Computed values

When NaAuC2 (space group P-6m2) is calculated with DFT (r2SCAN), the a-axis length is 4.374 Å, the c-axis lattice parameter is 5.193 Å, the crystal density is 4.709 g/cm^3, the average nearest-neighbour interatomic distance is 1.764 Å and the mean nearest-neighbour (NN) distance of sodium for a coordination number of 6 is 2.600 Å.
When YZrCu2Ga2 (space group P-6m2) is calculated with DFT (r2SCAN), the a-axis length is 4.228 Å, the c-axis lattice parameter is 6.942 Å, the crystal density is 6.903 g/cm^3 and the average nearest-neighbour interatomic distance is 2.612 Å.
When Hf4Al3 (space group P6/mmm) is calculated with DFT (r2SCAN), the a-axis length is 5.333 Å, the c-axis lattice parameter is 5.409 Å, the crystal density is 9.907 g/cm^3 and the average nearest-neighbour interatomic distance is 2.766 Å. Measurements on it find a = 5.334, c = 5.429 Å (powder) and a density of 9.844 g/cm³ (X-ray).
We ran DFT (r2SCAN) on YCo3B2 (space group P6/mmm) (at 20 GPa) and found that its a-axis length is 4.881 Å, its c-axis lattice parameter is 2.871 Å, its crystal density is 8.054 g/cm^3, its average nearest-neighbour interatomic distance is 2.146 Å, its d_min(Co–first shell) is 2.011 Å and its longest Co–neighbour distance in the first coordination sphere is 2.011 Å. As measured, YCo3B2 (P6/mmm) at ambient pressure has a = 5.02, c = 3.027 Å (polycrystal, X-ray diffraction).
We ran DFT (r2SCAN) on B3N2P (space group I-4m2) ((110) biaxial strain, ε = +1.5%) and found that its a-axis length is 2.797 Å, its c-axis lattice parameter is 12.04 Å, its crystal density is 3.224 g/cm^3, its average nearest-neighbour interatomic distance is 1.689 Å, its d_min(N–first shell) is 1.649 Å and its longest N–neighbour distance in the first coordination sphere is 1.655 Å.
When Sc2GaN3 (space group I4/mmm) (at 3 GPa) is calculated with hybrid DFT (HSE06), the a-axis length is 3.125 Å, the c-axis lattice parameter is 13.11 Å, the crystal density is 5.233 g/cm^3, the average nearest-neighbour interatomic distance is 2.136 Å, the d_min(N–first shell) is 2.134 Å and the longest N–neighbour distance in the first coordination sphere is 2.282 Å.
When SrPdP (space group I4_1md) is calculated with DFT (r2SCAN), the a-axis length is 4.248 Å, the c-axis lattice parameter is 14.42 Å, the crystal density is 5.743 g/cm^3, the average nearest-neighbour interatomic distance is 2.674 Å, the d_min(Sr–first shell) is 3.196 Å and the longest Sr–neighbour distance in the first coordination sphere is 3.241 Å.
When Mo2TiSi3 (space group Amm2) (uniaxial strain ε = +1.5% along [010]) is calculated with DFT (r2SCAN), the a-axis length is 4.544 Å, the lattice parameter b is 4.639 Å, the c-axis lattice parameter is 8.149 Å, the crystal density is 6.265 g/cm^3, the average nearest-neighbour interatomic distance is 2.620 Å and the d_min(Mo–first shell) is 2.601 Å.